DFT results

intermetallic Sr2MgZn [P4mm, tetragonal] was studied in PET-OMAD-S (machine-learned potential), where its G_Hill equals 12.93 GPa, its VRH Young's modulus equals 32.02 GPa, its elastic stiffness c11 equals 38.74 GPa, its elastic stiffness c12 equals 7.40 GPa, its elastic stiffness c13 equals 14.61 GPa and its elastic stiffness c33 equals 33.18 GPa.
the titanium tungsten silicide Ti2WSi6 [C222, orthorhombic] was studied in SevenNet-0 (machine-learned potential) (remark: without LO-TO splitting), where its top zone-centre optical mode equals 356 1/cm.
Mg3NiO4 [Pm-3m] (-1.5% uniaxial strain along [110]) was studied in rigid-ion Morse (force field), where its V/N equals 9.4 A^3/atom.
Within DFT-PBEsol, intermetallic YPd3Ga4 [P4/mmm, tetragonal] is found to have a lowest zone-centre optic mode frequency (negative when imaginary) of 63.48 1/cm.
Within AM05, β1-AlCu3 ([001] axis strained uniaxially by +2%) (remark: doubtful: the k-mesh, or the interpolation on it, may be too coarse) is found to have an elastic strain energy of 1.067 meV/atom and a uniaxial stress (tension positive) of 0.730 GPa.
intermetallic IrCu8 [I4/mmm, tetragonal] was studied in DFT (r2SCAN), where its near-Fermi-level density of states (DOS, window half-width ≈ 0.2 eV) equals 0.430 states/eV per atom.
Within DFT (r2SCAN), beryllium telluride [P42/mnm, tetragonal] ([110] axis strained uniaxially by -2%) is found to have a static dielectric constant ε0 of 7.9.
Sr2SiO4 [P21/m] was studied in rigid-ion Morse (force field), where its G_Hill equals 17.35 GPa, its VRH Young's modulus equals 46.51 GPa, its νH equals 0.341, its longitudinal acoustic velocity (polycrystalline average) equals 4.213 km/s, its polycrystalline shear wave velocity equals 2.072 km/s and its Debye temperature from elastic constants equals 276.7 K.
delafossite silver aluminate [R-3m, rhombohedral] ([1-100] axis strained uniaxially by -2.25%) was studied in DFT (r2SCAN), where its V/N equals 10.8 A^3/atom. In experiments on unstrained AgAlO2 (P63/mmc), the volume is 11.09 Å³/atom (diffraction).
Within hybrid DFT (HSE06), Sc2InGa3N6 [Pm] is found to have a V/N of 10.5 A^3/atom.
the silver aluminum tin sulfide AgAlSnS4 [I-4, tetragonal] ((001) plane strained biaxially by +1.6%, remaining dimensions unchanged) was studied in B1WC, where its calculated direct gap Eg,dir equals 2.777 eV.
LaNi [P21/m] was studied in HSEsol, where its calculated electronic band gap equals 0.00 eV. In experiments on LaNi (Cmcm), the band gap is 0 eV (a metal, no gap).
TiCuIn [P63/mmc] was studied in hybrid DFT (HSE06), where its E_f equals -0.12 eV atom⁻¹.
Within PBEsol+D3(BJ), chalcopyrite AgGaS2 [I-42d] (remark: doubtful) is found to have an average high-frequency dielectric constant of 7.544 and a mean long-wavelength refractive index of 2.747. Experiment gives it an electronic permittivity of 5.7 (optical reflectivity) and a refractive index of 2.4 (chalcopyrite).
intermetallic Cu2Al [Cmmm, orthorhombic] was studied in r²SCAN+rVV10, where its V/N equals 12.2 A^3/atom.
InGa3N4 [Pmm2] was studied in DFT-PBEsol, where its V/N equals 12.3 A^3/atom.
Within hybrid DFT (HSE06), Mo2NbSe2Te4 [P-6m2, hexagonal] (remark: doubtful: it includes the strain energy of another functional's geometry) is found to have an E_f of -0.54 eV atom⁻¹.
intermetallic Nb2W3Mo4 [P-3m1, trigonal] (+0.5% isotropic strain within the (0001) plane) was studied in DFT (r2SCAN), where its calculated electronic band gap equals 0.00 eV.
Within PET-OMAD-S (machine-learned potential), the calcium gold arsenide Ca2AuAs [Fm-3m, cubic] is found to have a longitudinal acoustic velocity (polycrystalline average) of 3.834 km/s, a polycrystalline shear wave velocity of 2.191 km/s and a Debye temperature from elastic constants of 255.5 K.
Within DFT (r2SCAN), the yttrium rhodium carbide YRhC2 [Amm2, orthorhombic] ([010] axis strained uniaxially by -1%) is found to have a length of lattice vector a of 3.526 Å, a b lattice parameter of 4.619 Å, a cell length c of 6.538 Å, a density of 6.732 g cm⁻³, an average distance from each atom to its closest neighbor of 1.859 Å and a distance from rhodium to the closest atom in its first coordination shell of 2.059 Å.
Within hybrid DFT (HSE06), 1T-manganese diselenide [P-3m1, trigonal] is found to have a near-Fermi-level density of states (DOS, window half-width ≈ 0.4 eV) of 0.239 states/eV per atom, a spin polarization P close to the Fermi level of 89.24 % and a largest on-site spin moment of 3.773 μB. As measured, MnSe2 (pyrite, Pa-3) has an ordered moment of 5 μB (for Mn).
Within SevenNet-l3i5 (machine-learned potential), In2S3 [Imm2] is found to have a V/N of 27.9 A^3/atom. In the lab, In2S3 (R-3c) shows a volume of 21.83 Å³/atom (diffraction).
Within DFT-PBEsol, Au2CdSSe2SiTe [Cm, monoclinic] is found to have a G_Hill of 14.15 GPa, a VRH Young's modulus of 37.48 GPa, a highest Γ-point phonon frequency of the simulation cell of 487.8 1/cm, a ΔE_mix vs. Cm Au2CdSiS3Te and Cm Au2CdSiSe3Te of 1.029 meV/atom, a νH of 0.324 and a longitudinal acoustic velocity (polycrystalline average) of 2.742 km/s.
Within DFT (r2SCAN), intermetallic MgPtNiZn [I-4m2, tetragonal] is found to have an E_f of -0.50 eV atom⁻¹.
intermetallic Ti2CoNi3Al6 [I4mm, tetragonal] was studied in DFT-PBEsol, where its longitudinal acoustic velocity (polycrystalline average) equals 6.998 km/s, its polycrystalline shear wave velocity equals 3.886 km/s and its Debye temperature from elastic constants equals 548.3 K.
the titanium silver boride Ti2AgB2 [Cmmm, orthorhombic] was studied in DFT-PBEsol (remark: without LO-TO splitting), where its top zone-centre optical mode equals 877 1/cm.
Within hybrid DFT (HSE06), intermetallic TiNb4 [C2/m, monoclinic] is found to have a near-Fermi-level density of states (DOS, window half-width ≈ 0.2 eV) of 0.973 states/eV per atom.
the scandium zirconium tin carbide ScZrSnC [P-3m1, trigonal] was studied in r²SCAN-L, where its near-Fermi-level density of states (DOS, window half-width ≈ 0.2 eV) equals 0.447 states/eV per atom.
CHf2Si [P63/mmc, hexagonal] was studied in hybrid DFT (HSE06), where its V/N equals 15.5 A^3/atom.
Within DFT-PBEsol, Rb2K2BeAs2 [R-3m] is found to have an E_f of -0.37 eV atom⁻¹.
Cs2GeHgS4 [C2, monoclinic] was studied in PET-OMat-S (machine-learned potential), where its G_Hill equals 4.89 GPa, its VRH Young's modulus equals 13.52 GPa, its νH equals 0.381, its longitudinal acoustic velocity (polycrystalline average) equals 2.451 km/s, its polycrystalline shear wave velocity equals 1.073 km/s and its Debye temperature from elastic constants equals 112.9 K.
Within r²SCAN+D3(BJ)-ATM, Be2N3P [Cmc21, orthorhombic] ([001] axis strained uniaxially by +1.5%) is found to have an elastic strain energy of 3.088 meV/atom and a uniaxial stress (tension positive) of 8.435 GPa.